DFT results

- rhombohedral Li3MoO3F3 in R3, (0001) plane strained biaxially by -2%: DFT-PBEsol volume per atom 9.9 Å^3/atom
- monoclinic Tl3InP2Sb2 in C2, lattice fixed to that of Tl3InP2Bi2: PET-OMAD-S (machine-learned potential) (remark: without LO-TO splitting) highest-frequency Γ mode without LO–TO splitting 277 1/cm
- monoclinic GaAlB2P4 in Pm: DFT-r2SCAN directionally averaged hole effective mass (harmonic mean) 0.299 m0
- orthorhombic La2Ag2Al in Immm, lattice fixed to that of Ca2Ag2Al: DFT-PBEsol nearest-neighbor distance averaged over all atoms 2.849 Å, mean bond length between the La site and its 15 nearest neighbours 3.432 Å
- tetragonal plumbic oxide (PbO2) in I4/m: SevenNet-0+D3(BJ) (machine-learned potential) (remark: without LO-TO splitting) highest-frequency Γ mode without LO–TO splitting 572 1/cm [experiment: PbO2 (P42/mnm): highest zone-centre phonon 653 cm⁻¹ (Raman)]
- chalcopyrite CuInS2 in I-42d: DFT-PBEsol length of lattice vector a 5.484 Å, c 11.05 Å, mass per unit volume 4.845 g/cm3, nearest-neighbor distance averaged over all atoms 2.334 Å, mean separation ⟨d⟩ between sulfur and its 4 closest neighbors 2.385 Å [experiment: a = 5.51, c = 11.06 Å (experimental value quoted from Hahn et al.), density 4.73 g/cm³ (tetragonal)]
- tetragonal TiCuAl3 in I4mm: DFT-HSE06 formation energy -0.22 eV atom⁻¹
- monoclinic RbCdClBr2 in P2_1/m, (001) plane strained biaxially by -0.75%: DFT-HSE06 theoretical band-gap energy 4.25 eV
- rhombohedral In3Al2P3Sb2 in R3m, strained +0.75% in shear between [11-20] and [0001]: DFT-PBEsol (remark: without LO-TO splitting) highest-frequency Γ mode without LO–TO splitting 421 1/cm
- tetragonal Ba4Co2Ag2CN in I4/mmm: DFT (LDA) mean density of states in a window of roughly ±0.4 eV centred on E_F 0.579 states/eV per atom
- Cu2YGaSe4 in I-42m: N12 elastic constant C33 61.51 GPa, elastic constant C44 15.37 GPa, ν_VRH 0.402, isotropic aggregate V_P 3.779 km s⁻¹, isotropic aggregate V_S 1.528 km s⁻¹, θ_D^el 179.3 K
- Ga2AsSb in P3m1, at 4 GPa: PET-OMAD-S (machine-learned potential) volume per atom 24.0 Å^3/atom
- hexagonal Fr6Se2IBr in P-6m2, +2% biaxial (0001) strain at constant perpendicular cell length: DFT-PBEsol energy relative to the unstrained structure 2.081 meV atom⁻¹, average in-plane stress (σ_xx + σ_yy)/2 (tensile > 0) 0.281 GPa
- cubic Pt7Au in Fm-3m: DFT-PBEsol volume per atom 15.3 Å^3/atom
- tetragonal ordered Hg0.75Zn0.25Te in I-42m: DFT-PBEsol incompressibility 44 GPa
- tetragonal ordered BeS0.5Se0.5 in P-4m2, under 4.5 GPa pressure: DFT-r2SCAN length of lattice vector a 3.496 Å, c 4.939 Å, mass per unit volume 3.550 g/cm3, nearest-neighbor distance averaged over all atoms 2.121 Å, shortest Be–neighbor distance in the first coordination shell 2.102 Å, largest Be–ligand distance in the first coordination shell 2.180 Å